niobium triselenide (P2$_1$/m, #11) was studied in revPBE (remark: it relaxed far from the starting structure), where its net moment equals 0.00 μB/atom.
Sr2AlNbO6 (Fm-3m) was studied in HSE06+D3, where its lattice constant a equals 7.705 Å. Experimentally, it has a = 7.786 Å (experimental cell edge).
Within vdW-DF2, hexagonal close-packed rhenium is found to have a lattice constant a of 2.837 Å and a lattice constant c of 4.574 Å. In experiments on it, a = 2.76 Å (hexagonal).
rock-salt AgBr (Fm-3m) was studied in RPBE, where its lattice constant a equals 5.995 Å. In the lab, it shows a = 5.77 Å (fcc).
cubic rubidium borohydride (F$\bar{4}$3m, #216) was studied in rVV10, where its energy of formation equals -0.44 eV/atom. In experiments on RbBH4 (Fm-3m), the formation enthalpy is -59 kcal/mol.
NaMgF3 (Pnma) was studied in OFR2, where its theoretical least direct gap equals 7.18 eV.
Within SCAN, La5Ge3 (P63/mcm) is found to have a lattice constant a of 9.095 Å and a lattice constant c of 6.758 Å. Experiment gives it a = 8.941, c = 6.878 Å.
manganese bismuth telluride (R$\bar{3}$m, #166) was studied in revTPSS, where its elastic constant C33 equals 27.1 GPa, its elastic constant C44 equals 16.3 GPa and its elastic constant C66 equals 21.0 GPa.
Within HSE06, ZnNa$_2$Ge$_2$Se$_6$ (I4/mcm, #140) is found to have a theoretical band gap of 2.43 eV. Experimentally, ZnNa2Ge2Se6 (tetragonal) has a band gap of 2.36 eV.
Within r2SCAN+rVV10, corrected for spin-orbit coupling, Au$_2$Nb (P6/mmm, #191) is found to have an energy of formation of -0.22 eV/atom.
wurtz-stannite GaCd$_2$AgS$_4$ was studied in BLYP, where its volume equals 25.6 Å³/atom. As measured, GaCd2AgS4 (Pmn21) has a volume of 23.30 Å³/atom (293 K, diffraction).
Within PBE, AlHfAu$_2$ (Fm$\bar{3}$m, #225) is found to have an energy of formation of -0.51 eV/atom.